First-principles data

- LiH2N in #113: PBE+D3(BJ) heat of formation -0.56 eV/atom [experiment: LiH2N (tetragonal, I-4): formation enthalpy -182 kJ/mol, or -0.472 eV/atom (298 K)]
- TaNb3N4 in P-6m2, +1.5% uniaxial strain along [0001]: PET-OMAD-S (machine-learned potential) volume per atom 10.8 Å³ per atom
- TaSbO5 in Cmmm: r2SCAN meta-GGA (remark: doubtful) calculated band gap 1.16 eV
- MgCdZn2O4 in #38, -0.8% strain applied along the [010] axis: DFT (PBEsol) volume per atom 13.4 Å³ per atom
- SrPbNd4O8 in #38: DFT (PBE) average electron effective mass 4.30 m₀
- Ti5Pt5Ge3Si2 in R3m, -1.2% biaxial strain in the (0001) plane: DFT (PBEsol) average electron effective mass 0.54 m₀
- CrB-type CuZr, (100) in-plane biaxial strain of +3%: DFT (PBEsol) calculated band gap 0.00 eV
- Ge3C in #156: DFT (PBEsol) (remark: doubtful) avg. Fermi velocity vF 4.590 10⁵ m/s
- MoSn3S8 in R-3m, -1.2% biaxial strain in the (11-20) plane: rev-vdW-DF2 calculated band gap 0.00 eV
- CoNi2Cl6, sheet: vdW-DF2 heat of formation -0.92 eV/atom
- Sn4S5Se3 in #8: DFT (PBEsol) average electron effective mass 0.34 m₀
- α-Zr in #194, (10-10) in-plane biaxial strain of +3%: EAM (force field) volume per atom 23.9 Å³ per atom [experiment: unstrained Zr (P63/mmc): volume 23.28 Å³/atom (diffraction)]
- ZrO2 in I41/amd, on the lattice of TiO2: rev-vdW-DF2 calculated band gap 3.91 eV [experiment: unstrained ZrO2 (phase not stated): band gap 5.6 eV (nominal reported gap)]
- WNbS2Se2 in #156, (0001) in-plane biaxial strain of -3%: PBE+D3(BJ) DOS within ~0.2 eV of EF 0.473 states/eV per atom, E_strained − E_unstrained 27.74 meV atom⁻¹, mean biaxial stress (tension positive) -7.742 GPa
- Pb2SSe in R-3m, at 4.5 GPa: DFT-LDA (remark: without LO-TO splitting) highest Γ-point phonon frequency 216 cm-1
- NbCo3 in Pm-3m, on the lattice of NbZn3: MACE-MPA-0 (machine-learned potential) aggregate compressional wave velocity VP 3.567 km s⁻¹, S-wave velocity of the polycrystalline material 2.225 km s⁻¹, θD from the mean sound velocity 293.8 K
- SnGe5C2 in #156: rev-vdW-DF2 heat of formation 0.42 eV/atom
- La2PbSnO6 in #148: SevenNet-0 (machine-learned potential) G_Hill 35.49 GPa, Young's modulus (Voigt–Reuss–Hill average) 92.88 GPa, stiffness matrix element C11 175.4 GPa, stiffness matrix element C12 94.75 GPa, stiffness matrix element C13 37.47 GPa, stiffness matrix element C33 96.98 GPa
- Ag in #225: GFN1-xTB (tight binding) aggregate compressional wave velocity VP 3.850 km s⁻¹, S-wave velocity of the polycrystalline material 1.490 km s⁻¹, θD from the mean sound velocity 188.7 K [experiment: longitudinal speed of sound 3.6 km/s (isotropic), transverse speed of sound 1.61 km/s (polycrystal, 295 K), Debye temperature 225 K (compiled low-temperature limit)]
- TiVO4 in I41md: MACE-MPA-0 (machine-learned potential) volume per atom 10.5 Å³ per atom
- W2MoReS8 in #156, -1.2% strain applied along the [11-20] axis: GFN1-xTB (tight binding) DOS within ~0.4 eV of EF 0.282 states/eV per atom
- wurtzite BeO: DFT (PBE) total energy with respect to the P42/mnm structure -11.60 meV atom⁻¹
- Ir5Sn7 in #107, -1.5% strain applied along the [001] axis: DFT (PBE) lattice parameter a 8.701 Å, c-axis lattice parameter 6.458 Å, ρ_calc 12.17 g/cm3, avg. NN distance rNN 2.670 Å, minimum first-shell coordination distance d_min of Sn 2.604 Å, first-shell Sn bond distance (max.) 3.229 Å
- Zn2SeTe in #3, under biaxial strain of +2.4% in the (100) plane, other dimensions fixed: DFT (PBEsol) E_strained − E_unstrained 11.25 meV atom⁻¹, mean biaxial stress (tension positive) 3.145 GPa